Simulation summary

Q: What does vdW-DF3-opt2 give for cubic CoSe2?
A: The net magnetic moment μ is 0.0 μB per atom.

Task: estimate the DFT (PBE) result for A15 AuTi3.
Answer: net magnetic moment μ 0.0 μB per atom

Task: estimate the r2SCAN meta-GGA result for SnCaSiO5 (C2/c, monoclinic).
Answer: formation energy from the elements -2.8 eV per atom

In experiments on FeBiBa2S5 (Pnma), the band gap is 1.28 eV (orthorhombic Pnma, powder, UV-vis-NIR absorption).
Q: What does PBE0 give for FeBiBa2S5 (Pnma, orthorhombic)?
A: The calculated energy band gap is 3.0 eV.

When V2Zr (Fd-3m) is measured, the volume is 17.09 Å³/atom (diffraction).
Task: estimate the r²SCAN+D3 result for MgCu2-type V2Zr.
Answer: cell volume per atom 17 Å3/atom

Task: estimate the RPBE result for NaCaB5O6(OH)6·5H2O (P-1, triclinic).
Answer: bulk modulus K 18 GPa

Q: What does RPBE give for Fe2LuO4 (R-3m, rhombohedral)?
A: The formation energy from the elements is -1.9 eV per atom.

Experiment gives CsCl (Pm-3m) a = 4.12 Å (CsCl structure, 293 K).
Q: What does vdW-DF3-opt2 give for α-CsCl (Pm-3m, cubic)?
A: The unit cell dimension a is 4.075 angstrom.

Task: estimate the vdW-DF2 result for HgCr2Se4 (Fd-3m).
Answer: formation energy from the elements -0.4 eV per atom

Task: estimate the OFR2 result for chalcopyrite GaCuSe2.
Answer: c33 97.3 GPa, c44 42.6 GPa and c66 43.1 GPa

As measured, CsBr (Pm-3m) has a zone-centre TO phonon of 74 cm⁻¹ (CsCl structure, 300 K, inelastic neutron scattering).
Q: What does PET-MAD, harmonic, on a structure that the potential relaxed and DFT didn't give for CsCl-type CsBr (Pm-3m)?
A: The long-wavelength transverse optical (TO) phonon frequency is 71.0 cm^-1.

Experiment gives Rh2Gd (Fd-3m) a = 7.514 Å (C15 Cu2Mg type).
Task: estimate the r²SCAN+rVV10 result for cubic Laves phase Rh2Gd.
Answer: unit cell dimension a 7.492 angstrom

In experiments on SnHf2C (P63/mmc), the bulk modulus is 169 GPa (MAX phase).
Task: estimate the AM05 result for SnHf2C MAX phase.
Answer: bulk modulus K 151 GPa

Task: estimate the RPBE result for ZrGeTe4 (Cmc2_1, orthorhombic) (remark: it relaxed far from the starting structure).
Answer: formation energy from the elements -0.5 eV per atom

Task: estimate the DFT-LDA result for ThOS (P4/nmm, tetragonal).
Answer: formation energy from the elements -3.3 eV per atom

In the lab, In3Tm (Pm-3m) shows a = 4.561 Å (diffraction).
Task: estimate the optB86b-vdW result for AuCu3-type In3Tm.
Answer: unit cell dimension a 4.572 angstrom

Q: What does B3LYP give for orthorhombic ZnGeN2?
A: The formation energy from the elements is -0.2 eV per atom.

Task: estimate the HSEsol result for hexagonal CrH (P6_3/mmc, hexagonal) (remark: in its own antiferromagnetic order).
Answer: net magnetic moment μ 0.0 μB per atom

Task: estimate the QSGW with the vertex result for tetragonal Pb2CsBr5 (I4/mcm, tetragonal) (r2SCAN+rVV10 optimized structure).
Answer: calculated direct gap E_g^dir 5.70 eV

Q: What does evGW0 give for SrCd2Sb2 (P-3m1) (on the r2SCAN+rVV10 structure)?
A: The calculated energy band gap is 0.7 eV.

Task: estimate the B3LYP result for Nb2K3AsSe11 (Cc, monoclinic) (remark: it relaxed far from the starting structure).
Answer: unit cell dimension a 15.544 angstrom, b-axis length 13.815 angstrom, cell length c 10.395 angstrom and interaxial angle β 99.35 °

Experiment gives MoSi2 (I4/mmm) a C33 of 514 GPa (C11b, single crystal, 0 K values), a C44 of 207 GPa (C11b, single crystal, 0 K values) and a C66 of 193.6 GPa.
Q: What does DFT (PBE) give for alpha-MoSi2 (I4/mmm)?
A: The c33 is 494 GPa, the c44 is 194 GPa and the c66 is 189 GPa.

Task: estimate the vdW-DF-cx result for rutile-type NiF2 (remark: in its own antiferromagnetic order).
Answer: net magnetic moment μ 0.0 μB per atom

Experiment gives K4Nb6O17 (Pna21) a band gap of 3.3 eV (approximate value).
Q: What does HSE06 hybrid DFT give for K4Nb6O17 (Pna21)?
A: The calculated energy band gap is 4.4 eV.

Q: What does rev-vdW-DF2 give for Ti2Na2As2O (I4/mmm, tetragonal)?
A: The Ti spin moment is 0.07 μ_B.

In the lab, Fe3Si (Fm-3m) shows a = 5.653 Å (D0_3).
Task: estimate the AM05 result for Fe3Si (Fm-3m, cubic).
Answer: unit cell dimension a 5.522 angstrom

Q: What does revPBE+D3 give for B2 OsTi?
A: The formation energy from the elements is -0.7 eV per atom.

Task: estimate the vdW-DF-cx result for RhLa (Cmcm, orthorhombic).
Answer: cell volume per atom 23 Å3/atom

In experiments on Co2MnSn (Fm-3m), the volume is 13.57 Å³/atom (diffraction).
Q: What does B3LYP give for Co2MnSn (Fm-3m)?
A: The cell volume per atom is 15 Å3/atom.

As measured, SrClF (P4/nmm) has a volume of 19.74 Å³/atom (diffraction).
Q: What does DFT-LDA give for matlockite-type SrClF (P4/nmm)?
A: The cell volume per atom is 18 Å3/atom.

Measurements on HgIn2Te4 (I-4) find a volume of 33.81 Å³/atom (diffraction).
Task: estimate the DFT-LDA result for defect chalcopyrite HgIn2Te4 (I-4).
Answer: cell volume per atom 33 Å3/atom

Experimentally, Cr2S3O12 (R-3) has a volume of 12.30 Å³/atom (diffraction).
Q: What does SCAN give for Cr2S3O12 (R-3, rhombohedral)?
A: The cell volume per atom is 12 Å3/atom.